With r2SCAN meta-GGA, we obtain for Hf3Ti2In in Cmmm a longest center-to-vertex distance in the Ti coordination polyhedron of 3.179 Å.
With PBE0, we obtain for beta-Ga2O3 in C2/m (-2% uniaxial strain along [010]) a calculated bandgap of 4.96 eV. Experiment gives unstrained Ga2O3 (beta, monoclinic, C2/m) a band gap of 4.6 eV (powder, 300 K, diffuse reflectance).
With Stillinger-Weber (force field), we obtain for Cd3HgS3Se in R3m a minimum optical phonon frequency ω_min at the Γ point (imaginary modes negative) of 47.32 cm⁻¹.
With TPSSh, we obtain for Rb2NaInI4 in P2/m a calculated bandgap of 3.47 eV.
With DFT (PBEsol), we obtain for AuSrAs in P-6m2 a mean density of states in a window of roughly ±0.2 eV centred on EF of 0.167 states/eV per atom.
With HSE06 hybrid DFT, we obtain for SrZnGa4 in P6/mmm a ΔHf of -0.24 eV atom⁻¹.
With GFN1-xTB (tight binding), we obtain for SnGeSi in C2/m (-1.6% equibiaxial strain in (100)) (remark: without LO-TO splitting) a maximum zone-center phonon frequency (no LO-TO splitting) of 472 cm⁻¹.
With PET-MAD-S 1.6 (machine-learned potential), we obtain for L12 YAl3 a minimum optical phonon frequency ω_min at the Γ point (imaginary modes negative) of 154.3 cm⁻¹.